{"formula": "NaAg2UCl8", "sg": "P-1", "xc": "r2SCAN+U", "E_hull [meV/atom]": 53, "crystal density [g/cc]": 3.70}
{"formula": "KHgSb", "sg": "P63/mmc", "xc": "r2SCAN+rVV10", "ratio of bulk modulus to shear modulus": 1.55, "longitudinal acoustic velocity [km s⁻¹]": 2.83, "transverse speed of sound [km s⁻¹]": 1.67, "average speed of sound [km s⁻¹]": 1.85, "Debye characteristic temperature [K]": 171, "minimal lattice thermal conductivity (k_min) [W/mK]": 0.33}
{"formula": "LiH4IO6·H2O", "sg": "P-1", "xc": "r2SCAN+rVV10", "elastic modulus c11 [GPa]": 53.6, "elastic modulus c12 [GPa]": 24.2, "elastic modulus c13 [GPa]": 25.0, "elastic modulus c22 [GPa]": 58.2, "elastic modulus c23 [GPa]": 33.8, "elastic modulus c33 [GPa]": 77.2}
{"formula": "Ba2Pt4SnAs3", "sg": "P-4m2", "case": "119Sn Mössbauer spectroscopy", "xc": "DFT-r2SCAN", "isomer shift (IS) at the Sn site relative to CaSnO3 or SnO2 [mm/s]": 2.00, "quadrupole splitting (QS) at the Sn site [mm/s]": 1.35, "electric field gradient (EFG) V_zz at tin nuclei [×10²¹ V/m²]": -16.3, "EFG asymmetry (Sn)": 0.00}
{"formula": "CaAgAu2", "sg": "Pmmn", "xc": "DFT-r2SCAN", "imaginary part of the interband dielectric function at 0.5 eV": 29, "imaginary part of the interband dielectric function at 0.75 eV": 36, "imaginary part of the interband dielectric function at 1 eV": 49, "imaginary part of the interband dielectric function at 1.25 eV": 38, "imaginary part of the interband dielectric function at 1.5 eV": 27, "imaginary part of the interband dielectric function at 2 eV": 9.9}
{"formula": "Cs2CuSb", "sg": "Cmcm", "xc": "r2SCAN+rVV10 shifted to the HSE06 gap", "refractive index at 589 nm for light polarized along a": 2.94, "n_b(589 nm)": 3.51, "refractive index along the c axis at 589 nm": 4.11}
{"formula": "BiS2", "sg": "C2/m", "xc": "r2SCAN+rVV10", "compression modulus [GPa]": 38, "lab value": "bulk modulus = 35.5 GPa (monoclinic high-pressure phase, powder XRD in diamond anvil cell)"}
{"formula": "Sr7Mn4O12", "sg": "P21/c", "xc": "r2SCAN+U", "hole effective mass along [001] [m₀]": 1.5, "m_h* normal to the bc plane [m₀]": 5.7}
{"formula": "ordered In0.5Ga1.5Sn", "sg": "Cmcm", "xc": "DFT-r2SCAN", "electron occupation of the 4p subshell per gallium atom": 2.1, "Ga 4p-band center vs. E_F (occupied states) [eV]": -3.93, "electron occupation of the 5s subshell per tin atom": 1.4, "Sn 5s-band center vs. E_F (occupied states) [eV]": -6.73, "electron occupation of the 5p subshell per tin atom": 2.2, "Sn 5p-band center vs. E_F (occupied states) [eV]": -3.20}
{"formula": "NiCoCm2O6", "sg": "R-3", "xc": "r2SCAN+U", "crystal density [g/cc]": 10.62, "total magnetic moment [μB per formula unit]": 3, "energy of formation including the spin-orbit interaction [eV per atom]": -2.368}
{"formula": "FrAuSn2", "sg": "Cmcm", "xc": "DFT-r2SCAN", "imaginary part of the interband dielectric function at 0.5 eV": 8.3, "imaginary part of the interband dielectric function at 0.75 eV": 14, "imaginary part of the interband dielectric function at 1 eV": 17, "imaginary part of the interband dielectric function at 1.25 eV": 11, "imaginary part of the interband dielectric function at 1.5 eV": 14, "imaginary part of the interband dielectric function at 2 eV": 16}
{"formula": "Nb3Rh2Pt", "sg": "P4/mmm", "xc": "DFT-r2SCAN", "hyperbolic bandwidth [eV]": 0.00, "mean ε2 over 800–2500 nm (interband only, no Drude term)": 32}
{"formula": "Na6O(AsO4)Br", "sg": "F-43m", "xc": "DFT-r2SCAN", "formation energy [eV per atom]": -1.7}
{"formula": "ScGaCr2O6", "sg": "R3", "xc": "r2SCAN+U shifted to the HSE06 gap", "RI (long-wavelength limit)": 2.10, "ε_∞": 4.39, "index of refraction n for 589 nm light": 2.15, "long-wavelength birefringence": 0.022, "birefringence at 589 nm": 0.021, "Abbe coefficient": 31}
{"formula": "Fe2Nb5VSe20", "sg": "Pm", "xc": "r2SCAN+rVV10", "average volume per atom [Å³/atom]": 22}
{"formula": "C8H3F2NO", "sg": "P212121", "xc": "r2SCAN+rVV10", "formation energy [eV per atom]": -0.3}
{"formula": "RbEr(SeO3)Cl2", "sg": "P21/c", "xc": "DFT-r2SCAN", "electron m* (∥ b) [m₀]": 3.3, "electron effective mass along the a axis [m₀]": 4.4}
{"formula": "calcium monosilicide", "sg": "Pnma", "xc": "DFT-r2SCAN", "wavelength of the dip in R(λ) [nm]": 450, "reflectance at the dip minimum [%]": 35}
{"formula": "Ba5Ga4Se10", "sg": "Fmm2", "xc": "r2SCAN+rVV10", "compression modulus [GPa]": 38}
{"formula": "Ni2ScTaO6", "sg": "R3", "xc": "r2SCAN+U", "absolute value of the spin moment μ_S at the Ni site (SOC included) [μB]": 1.67}
{"formula": "Te2Se", "sg": "Pnnm", "xc": "r2SCAN+rVV10 shifted to the HSE06 gap", "refractive index at 589 nm for light polarized along a": 4.63, "n_b(589 nm)": 4.26, "refractive index along the c axis at 589 nm": 3.49}
{"formula": "La7Bi", "sg": "Fm-3m", "xc": "DFT-r2SCAN", "D(E_F) with spin-orbit interaction [per eV per atom]": 1.00}
{"formula": "Sr2Pt5Ge4", "sg": "Fmmm", "xc": "DFT-r2SCAN", "modulus of the germanium nuclear quadrupole coupling e²Qq/h [MHz]": 40.4, "position of the highest-frequency peak in the germanium NQR spectrum [MHz]": 6.58}
{"formula": "Sc8Al2Sn", "sg": "C2/m", "xc": "DFT-r2SCAN", "elastic modulus c11 [GPa]": 153, "elastic modulus c12 [GPa]": 36.9, "elastic modulus c13 [GPa]": 18.4, "elastic modulus c22 [GPa]": 129, "elastic modulus c23 [GPa]": 33.9, "elastic modulus c33 [GPa]": 154}